DFT results

compound; symmetry; case; method; result; measured
K₃Cu₃W₂S₇; P2₁, No. 4; temperature: 300, doping: 20; r²SCAN; "complexity factor (n-type, 10²⁰ carriers/cm³, 300 K) 2.7; peak σS² along the most favorable axis relative to σS² along the least favorable axis at equal n-type doping (300 K) 205.8; Fermi surface complexity factor at 300 K for a hole concentration of 10²⁰ cm⁻³ 4.0; p-type power factor anisotropy at 300 K (best-axis peak over worst-axis value at the same doping) 1000; two-signed thermopower at 300 K 0.0 μV K⁻¹"; -
Ni9Au2O13; Cm; -; r²SCAN; formation energy per atom -0.91 eV/atom; -
Ir2Mo3O12; Pbcn; -; r²SCAN+U; "density 5.11 g/cm³; ΔE vs. competing phases 61 meV/atom"; -
CoNi₅Sn₂; Amm2, No. 38; -; r²SCAN; "maximum local magnetic moment 1.60 μ_B; net magnetization 0.00 T; spin polarization ratio at the Fermi energy (absolute value) 0.00 %; magnetic energy difference ΔE = E_other − EFM (lowest-energy other order) -47 meV per magnetic atom"; -
(100)-oriented LaAuSn surface; F-43m, No. 216; -; r²SCAN; ionisation energy 3.53 eV; -
Ba₄MgAu₅; P2₁/m, No. 11; -; r²SCAN; V/N 31.3 A^3/atom; -
(10-11)-oriented SrY₄Si₃O₁₃ surface; P6₃, No. 173; -; r²SCAN; surface energy per unit area 1.42 J/m²; -
Zr2B3Bi; P-3m1; -; r²SCAN+rVV10; net magnetic moment μ 0.00 μB per atom; -
Cu7Ag; Pmmm; (013) surface; r²SCAN; surface energy per unit area 1.53 J/m²; -
TlAgMgHgSe₄; I-4, No. 82; -; r²SCAN; computed energy band gap 0.15 eV; -
TiNbO₃; R-3, No. 148; -; r²SCAN+U; formation energy per atom -2.79 eV/atom; -
(111)-oriented Pd₂Se surface; Pnma, No. 62; -; r²SCAN; surface energy per unit area 0.51 J/m²; -
ScZr₃C₄; Pm-3m, No. 221; -; r²SCAN; formation energy per atom -0.85 eV/atom; -
(110)-oriented Mg₃In₄ surface; I4/mmm, No. 139; -; r²SCAN+rVV10; E_vac − EF 4.03 eV; -
ZrTaRu₂; P4/mmm, No. 123; -; HSEsol; net magnetic moment μ 0.06 μB per atom; -
MgScHf₂N₄; Pmma, No. 51; -; r²SCAN; V/N 11.3 A^3/atom; -
CsScTe₄; C2/c, No. 15; -; r²SCAN+rVV10; net magnetic moment μ 0.00 μB per atom; -
TeO₂; I4₁/a, No. 88; -; HSE; computed Eg (direct) 4.11 eV; TeO2 (alpha-TeO2 (paratellurite), P41212): smallest direct gap 3.79 eV (powder, diffuse reflectance spectroscopy)
VSbO₅; C2/c, No. 15; -; r²SCAN+rVV10; "self-trapping energy EST for electrons 0.05 eV; electron polaron level depth (E_CBM − ε_pol) 0.66 eV; self-trapping energy EST of an electron polaron on a metal or metalloid atom 0.05 eV"; -
CsHf₂Te₃Se; P2₁/m, No. 11; -; r²SCAN+rVV10; K0 28 GPa; -
Li₅GeS₂; P-3m1, No. 164; -; r²SCAN+rVV10; "density 2.24 g/cm³; ΔE vs. competing phases 25 meV/atom; cohesive energy of the solid 3.48 eV/atom"; -
(133)-oriented Zr₆CuAu₂ surface; Fmmm, No. 69; -; r²SCAN; surface energy per unit area 1.61 J/m²; -
IrPd₂Pb₆; I4/mcm, No. 140; -; r²SCAN; computed energy band gap 0.00 eV; -
Ta₄OsAu₂; I4/mmm, No. 139; -; r²SCAN; "density 18.16 g/cm³; ΔE vs. competing phases 94 meV/atom; cohesive energy of the solid 6.85 eV/atom; density of states at the Fermi level 0.73 per eV per atom"; -
ordered Cd₀.₈Zn₀.₂O; Cmc2₁, No. 36; -; r²SCAN+rVV10; computed energy band gap 0.00 eV; Cd0.8Zn0.2O (alloy, Fm-3m): optical gap 2.52 eV (film, Optical gap)
ZnInGaSnAs2P2; P1; -; DD-RSH-CAM with spin-orbit coupling; computed energy by which the lowest direct gap exceeds the band gap with the DD-RSH-CAM functional 0.00 eV; -
Ca₈Mg₇Ge₉O₃₂; P1, No. 1; -; r²SCAN; "modulus of elasticity in shear 51 GPa; E-modulus 131 GPa"; -
SrBiO3; P21/c; -; r²SCAN; lowest antisite pair formation energy 0.57 eV; -
Hg2Al4SnSiAs8; C2; -; an optimally tuned hybrid with spin-orbit coupling; computed energy band gap 1.39 eV; -
Lu3TiV7PO24; P1; -; HSE; "maximum local magnetic moment 0.74 μ_B; net magnetization 0.00 T; magnetic energy difference ΔE = E_other − EFM (lowest-energy other order) -4 meV per magnetic atom"; -
K₅LaBi₄Te₁₀; I4₁/a, No. 88; -; r²SCAN+rVV10; K0 32 GPa; -
LiZr3Zn2N; Fd-3m; -; r²SCAN; V/N 16.1 A^3/atom; -